Simulation summary

DD-r2SCANH gives Br2Cl3IRb2S [Fmm2] a computed E_gap of 2.85 eV. vdW-DF-cx predicts that Ru3Zn [Pmmm] has a computed E_gap of 0.00 eV. r2SCANh predicts that K2AuCoO4 [Pm] has a computed E_gap of 3.26 eV. DD-r2SCANH predicts that SrS2O6 [R3] has a computed E_gap of 9.84 eV. r2SCAN predicts that AsGaIn5PSb4 [Cm] (+0.5% [100] uniaxial strain) has a computed E_gap of 0.00 eV. SCAN predicts that GeLa2MgO6 [R-3] (under 15 GPa pressure) has a computed E_gap of 4.98 eV. r2SCAN-L gives GeNi10Sn [C2/m] a computed E_gap of 0.00 eV. B1WC gives InPt2SbTi2 [I-42d] a computed E_gap of 1.60 eV. evGW@r2SCAN predicts that GeK3Se3 [C2/m] ((010) in-plane biaxial strain of -3.6%) has a computed E_gap of 4.18 eV. HSE06 gives CMoNTi [R-3m] (cell parameters taken from TiNbCN) a computed E_gap of 0.00 eV. HSE06 gives BCaIr3 [Pm-3m] a computed E_gap of 0.00 eV. optPBE-vdW predicts that NbO4Sb4Ta3 [P1] has a computed E_gap of 0.00 eV. LDA predicts that MoNi2 [Cmcm] has a computed E_gap of 0.00 eV. HISS gives YRhNi [Imma] a computed E_gap of 0.00 eV. HSE06 gives Cu2Ge4TiW [P4mm] a computed E_gap of 0.00 eV. HSEsol gives Ag5Sn [P-62m] a computed E_gap of 0.00 eV. HSE06 predicts that LuScB4 [Pmmm] has a computed E_gap of 0.00 eV. LDA predicts that Cd2CuInS4 [I-42m] has a computed E_gap of 0.17 eV. HSE06 gives CSi3Ti4 [Pm-3m] a computed E_gap of 0.00 eV. LDA gives Zr2RuVN4 [P3m1] a computed E_gap of 0.00 eV. evGW0@r2SCAN gives K3LiO2 [Pn-3m] a computed E_gap of 3.21 eV. r2SCAN gives MgSe3Te2Zn4 [Cm] a computed E_gap of 1.76 eV. HISS gives AgGaIn2 [Cm] a computed E_gap of 0.00 eV. HSE06 predicts that Si3CSn2 [Imm2] (+1.5% biaxial strain in the (100) plane, other dimensions held) has a computed E_gap of 0.00 eV. LDA (VWN) predicts that I6Li2Te [P-31m] has a computed E_gap of 1.93 eV. HSE12 predicts that δ′-NNb [P63/mmc] (under uniaxial strain of +1.6% in the [0001] direction, other dimensions fixed) has a computed E_gap of 0.00 eV. Experimentally, unstrained NNb (Fm-3m) has a band gap of 0 eV (a metal, no gap). HSE06 gives kotulskite (PdTe) [P63/mmc] (+2.4% [1-100] uniaxial strain) a computed E_gap of 0.00 eV. When unstrained PdTe (NiAs type, P63/mmc) is measured, the band gap is 0 eV (a metal, no gap). HSE06 gives Cl4In2NaTl [P2/m] a computed E_gap of 2.15 eV. SCAN+rVV10 predicts that Br4NbOTl [C2] ([010], [100] shear strain component = +5.4%) has a computed E_gap of 1.34 eV. PBE0 gives ClFeO6Rb [P312] a computed E_gap of 3.92 eV. PBEsol predicts that Al2NiRh [Pmma] has a computed E_gap of 0.00 eV. r2SCAN predicts that S2Se3Sn4Sr [Immm] has a computed E_gap of 0.41 eV.